Computed values

TiWSi2 (Pmn21) was studied in SevenNet-0 (machine-learned potential), where its formation energy equals -0.54 eV/atom. Sn<sub>2</sub>GeSi<sub>7</sub> (R3m, no. 160) was studied in DFT-LDA (remark: doubtful: it includes the strain energy of another functional's geometry), where its formation energy equals 0.11 eV/atom. BeZnSi2Sb3P (P1) was studied in DFT (PBEsol), where its formation energy equals 0.00 eV/atom. Within r²SCAN+D3(BJ), Ga<sub>4</sub>AlAs<sub>5</sub> (Imm2, no. 44) is found to have a formation energy of -0.48 eV/atom. Within optB88-vdW, TaMo2 (Cmcm) (remark: doubtful: it includes the strain energy of another functional's geometry) is found to have a formation energy of -0.16 eV/atom. Cu<sub>2</sub>InGaSe<sub>4</sub> (I-42m, no. 121) was studied in rMS-RPBEl, where its formation energy equals -0.37 eV/atom. Within MS-PBEl, Mg<sub>4</sub>As<sub>2</sub>O (I4/mmm, no. 139) is found to have a formation energy of -1.18 eV/atom. Cs<sub>2</sub>BaZn<sub>2</sub>Se<sub>3</sub>S (Cm, no. 8) was studied in HSE06 hybrid DFT, where its formation energy equals -1.35 eV/atom. Ti3Ni2PdGe3 (Amm2) was studied in DFT (PBEsol), where its formation energy equals -0.73 eV/atom. Ru<sub>3</sub>As<sub>2</sub> (P-3m1, no. 164) was studied in MACE-MPA-0 (machine-learned potential), where its formation energy equals -0.07 eV/atom. Within r²SCAN+rVV10, PdAg<sub>3</sub>N (Pm-3m, no. 221) is found to have a formation energy of 0.47 eV/atom. Within DFT (PBEsol), K<sub>3</sub>YNb<sub>2</sub>O<sub>8</sub> (P-3m1, no. 164) is found to have a formation energy of -2.65 eV/atom. Within r2SCAN meta-GGA, CsRbLiBi (P2<sub>1</sub>/m, no. 11) is found to have a formation energy of -0.56 eV/atom. CuAl4GaO8 (R3m) was studied in DFT (PBEsol), where its formation energy equals -2.49 eV/atom. TaWTi2Si4 (Pmm2) was studied in MS2 (remark: doubtful: it includes the strain energy of another functional's geometry), where its formation energy equals -0.24 eV/atom. Within DFT-LDA, IrAu<sub>3</sub> (I4/mmm, no. 139) (remark: doubtful: it includes the strain energy of another functional's geometry) is found to have a formation energy of 0.40 eV/atom. Sn<sub>2</sub>TiSe<sub>6</sub> (C2/m, no. 12) was studied in rVV10, where its formation energy equals -0.51 eV/atom. CaAgIn<sub>5</sub> (P4/mmm, no. 123) was studied in HSE06 hybrid DFT (remark: doubtful: it includes the strain energy of another functional's geometry), where its formation energy equals -0.21 eV/atom. Within vdW-DF, Cs<sub>3</sub>KSe<sub>2</sub> (P-4m2, no. 115) is found to have a formation energy of -1.31 eV/atom. Within r2SCAN meta-GGA, Ti2Ga (I4/mmm) is found to have a formation energy of -0.40 eV/atom. In the lab, Ti2Ga (P63/mmc) shows a formation enthalpy of -117 kJ/mol (powder, 298 K, direct synthesis calorimetry). Within r2SCAN meta-GGA, Al5Ge (Cmmm) is found to have a formation energy of 0.10 eV/atom. Within PET-MAD-S 1.6 (machine-learned potential), RbAlS2 (C2/c) is found to have a formation energy of -1.55 eV/atom. LuGaB<sub>2</sub>O<sub>6</sub> (R-3, no. 148) was studied in DFT-LDA, where its formation energy equals -2.92 eV/atom. K<sub>5</sub>AuO<sub>2</sub>S (P4/mmm, no. 123) was studied in DFT (PBEsol), where its formation energy equals -1.06 eV/atom. Within DFT (PBEsol), SrCa<sub>3</sub>N<sub>2</sub>F<sub>2</sub> (R-3m, no. 166) is found to have a formation energy of -2.04 eV/atom. Mo<sub>2</sub>RuNi (P4/mmm, no. 123) was studied in RPA@r²SCAN, where its formation energy equals 0.01 eV/atom. Within DFT (PBEsol), Ba<sub>2</sub>Mg<sub>3</sub>Ag (R-3m, no. 166) is found to have a formation energy of -0.11 eV/atom. Within SOGGA11, Cu<sub>2</sub>ZrAs<sub>2</sub> (P-3m1, no. 164) is found to have a formation energy of -0.69 eV/atom. TiMoPtAl<sub>5</sub> (Pmm2, no. 25) was studied in r²SCAN+rVV10, where its formation energy equals -0.52 eV/atom. Within r2SCAN meta-GGA, Sr<sub>2</sub>ZrPbO<sub>6</sub> (R3, no. 146) (remark: doubtful) is found to have a formation energy of -2.75 eV/atom. ZnCd<sub>3</sub>Se<sub>4</sub> (P-43m, no. 215) was studied in r2SCAN meta-GGA, where its formation energy equals -0.77 eV/atom. InAl<sub>2</sub>GaO<sub>6</sub> (Cm, no. 8) was studied in r2SCAN meta-GGA, where its formation energy equals -2.57 eV/atom.